Calculated properties

## LuF3 in P-3m1
RPBE results
atomic volume: 14.8 Å³/atom

## CuGaO2 in P3m1, +0.5% biaxial strain in the (0001) plane
PBE+D3(BJ) results
atomic volume: 11.7 Å³/atom
experiment: unstrained CuGaO2 (R-3m): volume 11.32 Å³/atom (diffraction)

## cubic YLi₃ in Fm3̄m
SevenNet-0 (machine-learned potential) results
atomic volume: 23.7 Å³/atom

## monoclinic Cu₄In₃AlO₈ in C2/m, (001) in-plane biaxial strain of -0.75%
GGA-PBEsol results
atomic volume: 12.7 Å³/atom

## tetragonal Hf₂MoN₃ in I4/mmm
GGA-PBE results
atomic volume: 11.3 Å³/atom

## CsCl-type AgLa in Pm-3m, +1% biaxial strain in the (001) plane
PET-MAD-S 1.6 (machine-learned potential) results
atomic volume: 27.4 Å³/atom
experiment: unstrained AgLa (Pm-3m): volume 26.58 Å³/atom (diffraction)

## orthorhombic AlCu in Imma
PET-MAD-S 1.6 (machine-learned potential) results
atomic volume: 13.3 Å³/atom
experiment: AlCu (C2/m): volume 14.03 Å³/atom (diffraction)

## orthorhombic NbW₃Se₈ in Pmm2, under uniaxial strain of -3% in the [100] direction
PBE+D3(BJ) results
atomic volume: 19.7 Å³/atom

## Pb2P2O7 in P21/c
GGA-PBE results
atomic volume: 16.9 Å³/atom
experiment: Pb2P2O7 (P-1): volume 13.86 Å³/atom (diffraction)

## monoclinic LiAuO₂ in C2/c
SevenNet-l3i5 (machine-learned potential) results
atomic volume: 13.6 Å³/atom

## orthorhombic ordered Ta₀.₅Nb₀.₅B in Amm2
GGA-PBE results
atomic volume: 11.5 Å³/atom

## rhombohedral Si₃C in R3m
GFN1-xTB (tight binding) results
remark: doubtful: it relaxed to a cell whose proportions differ from the given one's by over 8%
atomic volume: 16.3 Å³/atom